## alpha-quartz SiO$_2$
rSCAN results
calculated smallest direct gap: 6.870 eV
experimental value: SiO2 (P42/mnm): optical gap = 8.75 eV (single crystal, 290 K, optical absorption threshold)